Simulation summary

Calculations on NaICl<sub>2</sub> (P6<sub>3</sub>/mmc) with HSE06 yield a lattice constant a of 4.441 angstrom, a lattice parameter c of 15.48 angstrom, a density ρ of 2.772 g/cm^3 and a mean nearest-neighbour distance of 2.634 angstrom.
With r²SCAN, we obtain for Sr5LaN4 (C2/m) a cell volume per atom of 24.1 Å^3/atom.
Calculations on C<sub>4</sub>Cl<sub>6</sub>Ge<sub>2</sub>O<sub>4</sub>Ru (P2<sub>1</sub>/c) (at 1 GPa) with HSE06+D3 yield a theoretical lowest direct band-gap energy E<sub>dir</sub> of 4.430 eV.
With r²SCAN, we obtain for Th3P4-type zirconium(IV) nitride a cell volume per atom of 11.1 Å^3/atom. Experiment gives Zr3N4 (I-43d) a volume of 10.94 Å³/atom (diffraction).
With r²SCAN, we obtain for LaCoGe3 (I4mm) (+1% biaxial strain in the (001) plane) a cell volume per atom of 18.8 Å^3/atom. Experimentally, unstrained LaCoGe3 (I4mm) has a volume of 18.67 Å³/atom (diffraction).
Calculations on Ga<sub>3</sub>Al<sub>3</sub>Mn<sub>2</sub> (C222) (+2.4% (001) biaxial strain) with HSE06 yield an electronic density of states near the Fermi level (within about 0.2 eV) of 0.353 states/eV per atom, a spin polarization P close to the Fermi level of -14.19 % and a largest on-site spin moment of 4.162 μ_B.
Calculations on PAt3 (R-3) (+0.75% biaxial strain in the (0001) plane) with rev-vdW-DF2 (remark: doubtful) yield an electron band mass of 0.25 m_e.
Calculations on CoTaSc (P4/nbm) (same cell size and shape as TaNbCo) with HSE06 yield an electronic density of states near the Fermi level (within about 0.4 eV) of 0.781 states/eV per atom.
Calculations on BiLuSr<sub>2</sub>O<sub>6</sub> (C2/m) with HSE06 yield a theoretical lowest direct band-gap energy E<sub>dir</sub> of 3.703 eV.
Calculations on PbCa<sub>2</sub>Br<sub>6</sub> (P-31m) with PET-OMat-S+D3(BJ) (machine-learned potential) yield an elastic stiffness c44 of 5.43 GPa and a Hill-averaged Poisson ratio of 0.279.
With GGA-PBEsol, we obtain for Ag<sub>2</sub>ScO<sub>4</sub> (I4<sub>1</sub>/a) (uniaxial strain ε = +1.5% along [001]) (remark: doubtful: the average over energy may be far from the value at the Fermi level itself, and can even change the other way) an electronic density of states near the Fermi level (within about 0.4 eV) of 0.506 states/eV per atom.
With HSE06, we obtain for AgSbO2 (R-3m) an elastic stiffness c44 of -0.46 GPa.
With PET-OMat-S (machine-learned potential), we obtain for Ni<sub>2</sub>Co<sub>3</sub>Mn (Amm2) an E<sub>form</sub> of 0.02 eV per atom.
With r²SCAN, we obtain for Pb3F4Br2 (P-3m1) an E<sub>form</sub> of -2.10 eV per atom.
Calculations on nickel dioxide (NiO<sub>2</sub>) (P4<sub>2</sub>/mnm) with r²SCAN+rVV10 yield a cell volume per atom of 8.6 Å^3/atom.
Calculations on In<sub>2</sub>Rh<sub>4</sub>HfSi (P4/mmm) (-1% (001) biaxial strain) with rVV10 yield an electronic density of states near the Fermi level (within about 0.2 eV) of 0.469 states/eV per atom.
With OFR2, we obtain for Ni<sub>4</sub>PtCo<sub>2</sub>Mn (P4/mmm) a cell volume per atom of 11.4 Å^3/atom.
With LDA, we obtain for Pb2HgS2Te (Cm) a theoretical lowest direct band-gap energy E<sub>dir</sub> of 0.859 eV.
Calculations on Sc4HfCd5 (P4/mmm) with PBEsol+SOC yield an electronic density of states near the Fermi level (within about 0.2 eV) of 1.067 states/eV per atom.
Calculations on KInO2 (R-3m) with optPBE-vdW (remark: doubtful: the cell is unstable against strain in DFT) yield an elastic stiffness c11 of 129.4 GPa, an elastic stiffness c12 of 46.86 GPa, an elastic stiffness c13 of 25.22 GPa, an elastic stiffness c33 of 234.9 GPa and an elastic stiffness c44 of -39.25 GPa.
Calculations on BiSb3P4Se4 (P1) with rVV10 yield an electron band mass of 0.19 m_e.
Calculations on InFeLa<sub>2</sub> (P4/mmm) with GGA-PBEsol yield a theoretical bandgap energy of 0.00 eV.
Calculations on BaTiBi2 (Cmcm) with GGA-PBEsol yield an E<sub>form</sub> of -0.46 eV per atom.
Calculations on Tl<sub>5</sub>Br<sub>4</sub>I (C2/m) ((001) biaxial strain, ε<sub>∥</sub> = +3%, ε<sub>⊥</sub> = 0) with GGA-PBEsol (remark: doubtful) yield an electron band mass of 0.31 m_e.
With GGA-PBEsol, we obtain for Ni<sub>5</sub>Ti (Cmmm) (+0.75% (001) biaxial strain) a cell volume per atom of 11.0 Å^3/atom.
Calculations on Sb2Te3 (P-3m1) (+3% uniaxial strain along [1-100]) with HSE06+D3 yield a ⟨ε<sub>⊥</sub>⟩ of -0.766 %.
With vdW-DF3-opt2, we obtain for Ti<sub>2</sub>LaBaO<sub>5</sub> (P4/mmm) an electronic density of states near the Fermi level (within about 0.2 eV) of 0.383 states/eV per atom.
Calculations on Ti<sub>2</sub>TaS<sub>2</sub>Se<sub>4</sub> (Cm) (-1% (001) biaxial strain) with LDA yield a theoretical bandgap energy of 0.00 eV.
With PBEsol+D3, we obtain for SrCaSn2O6 (P4/mmm) a cell volume per atom of 13.0 Å^3/atom.
With HSE06, we obtain for CsAcS2 (P63/mmc) a theoretical bandgap energy of 3.72 eV.
With HSE06, we obtain for ZrCu<sub>2</sub>Te<sub>3</sub> (Imm2) a theoretical bandgap energy of 1.13 eV.
Calculations on Hg<sub>8</sub>S<sub>3</sub>Se<sub>4</sub>Te (P4/mmm) with PET-MAD-S 1.6 (machine-learned potential) yield a min. optical phonon freq. at Γ (imag. as negative) of 16.13 cm-1.